tetragonal Al3P2As (No. 119) / GGA-PBE (remark: without LO-TO splitting) / highest-frequency Γ mode without LO–TO splitting: 434 cm^-1
In2CS (P3m1) / PET-OMAD-S (machine-learned potential) (remark: without LO-TO splitting) / highest-frequency Γ mode without LO–TO splitting: 523 cm^-1
tetragonal Mg2HgSeTe2 (No. 119) / GGA-PBEsol (remark: without LO-TO splitting) / highest-frequency Γ mode without LO–TO splitting: 273 cm^-1
trigonal CdZnSe2 (No. 156) / PBE+D4 (remark: without LO-TO splitting) / highest-frequency Γ mode without LO–TO splitting: 209 cm^-1
rhombohedral ScInN2 (No. 166) / RPBE (remark: without LO-TO splitting) / highest-frequency Γ mode without LO–TO splitting: 552 cm^-1
VWMoSi6 (Fmm2) / PET-MAD-S 1.6 (machine-learned potential) (remark: without LO-TO splitting) / highest-frequency Γ mode without LO–TO splitting: 454 cm^-1
hexagonal Al4Se3S (No. 187) / PET-MAD-S 1.6+D3(BJ) (machine-learned potential) (remark: without LO-TO splitting) / highest-frequency Γ mode without LO–TO splitting: 458 cm^-1
NaCsGeF6 (F-43m), on the lattice of NaTlGeF6 / GGA-PBEsol (remark: without LO-TO splitting) / highest-frequency Γ mode without LO–TO splitting: 593 cm^-1
tetragonal HgPbTe2 (No. 123) / PET-MAD-S 1.6 (machine-learned potential) (remark: without LO-TO splitting) / highest-frequency Γ mode without LO–TO splitting: 91 cm^-1
monoclinic Cs2O6IBr (No. 8) / SevenNet-0 (machine-learned potential) (remark: without LO-TO splitting) / highest-frequency Γ mode without LO–TO splitting: 772 cm^-1
orthorhombic Au2Cu2In3Sn (No. 25) / PET-OMat-S (machine-learned potential) (remark: without LO-TO splitting) / highest-frequency Γ mode without LO–TO splitting: 162 cm^-1
tetragonal HfVO4 (No. 109) / GGA-PBE (remark: without LO-TO splitting) / highest-frequency Γ mode without LO–TO splitting: 776 cm^-1
tetragonal perovskite BTO, at 4 GPa / rigid-ion Morse (force field) (remark: doubtful; without LO-TO splitting) / highest-frequency Γ mode without LO–TO splitting: 664 cm^-1; vs experimental value: BaTiO3 (P4mm) at ambient pressure: highest zone-centre phonon 515 cm⁻¹ (single crystal, Raman)
tetradymite-type Sb2SeTe2 (No. 166), +2% biaxial strain in the (0001) plane / SevenNet-l3i5+D3(BJ) (machine-learned potential) (remark: without LO-TO splitting) / highest-frequency Γ mode without LO–TO splitting: 178 cm^-1; vs experimental value: unstrained Sb2SeTe2 (rhombohedral tetradymite-type, R-3m): highest zone-centre phonon 168 cm⁻¹ (300 K, polarised micro-Raman)
tetragonal tin monophosphide / GGA-PBE (remark: without LO-TO splitting) / highest-frequency Γ mode without LO–TO splitting: 230 cm^-1
cubic SrTiO3 (Pm-3m), -1% uniaxial strain along [001] / LDA (remark: without LO-TO splitting) / highest-frequency Γ mode without LO–TO splitting: 582 cm^-1; vs experimental value: unstrained SrTiO3 (cubic perovskite, Pm-3m): highest zone-centre phonon 546.1 cm⁻¹ (single crystal, 300 K, FTIR reflectivity)